Ca3AsBr3 in Pm-3m, cubic
functional: a calculation of masses (PBEsol's bands fitted to HSE06's, without spin-orbit coupling)
assured HSE06 electron DOS effective mass: 1.14 m_e

Ca2MgWO6 in R3
functional: r²SCAN
remark: without LO-TO splitting
ω_max(Γ): 850 1/cm
lab value: Ca2MgWO6 (P21/c): highest zone-centre phonon 836 cm⁻¹ (powder, Raman)

SrAl6Si4 (strontium aluminum silicide) in R-3c, rhombohedral
functional: r²SCAN
solar-weighted absorptance of a planar surface: 20 %
negative of the ratio of the real to the imaginary part of the permittivity at 350 nm: 1.32
optical reflectance for 350 nm light: 74 %
visible light transmission (VLT) at 10 nm film thickness: 10 %
polarization contrast in reflectance at 350 nm: 3 points
ratio of the second-largest to the largest principal plasma energy: 0.85

ZrNiP (zirconium nickel phosphide) in P6_3/mmc, hexagonal
functional: r2SCAN, for the best-conducting or the mean polarisation
energy of the lowest-lying plasmon mode for the most conducting or the mean polarization: 17.67 eV

ZrNbB2 in Amm2
functional: r²SCAN
heat of formation: -0.78 eV atom⁻¹

Sr2Y5As4 (strontium yttrium arsenide) in P-3m1, trigonal
functional: r²SCAN
density: 4.42 g cm⁻³
formation energy with respect to competing phases: 48 meV per atom
cohesive energy: 4.52 eV atom⁻¹
density of states at the Fermi level: 0.26 per eV per atom

Mo3Si4 (molybdenum silicide) in I4/mmm, tetragonal
functional: r2SCAN+rVV10
density: 6.97 g cm⁻³
cohesive energy: 5.54 eV atom⁻¹
density of states at the Fermi level: 0.623 per eV per atom

Li3H2 (lithium hydride) in P-3m1, trigonal
functional: r2SCAN+rVV10
heat of formation: -0.34 eV atom⁻¹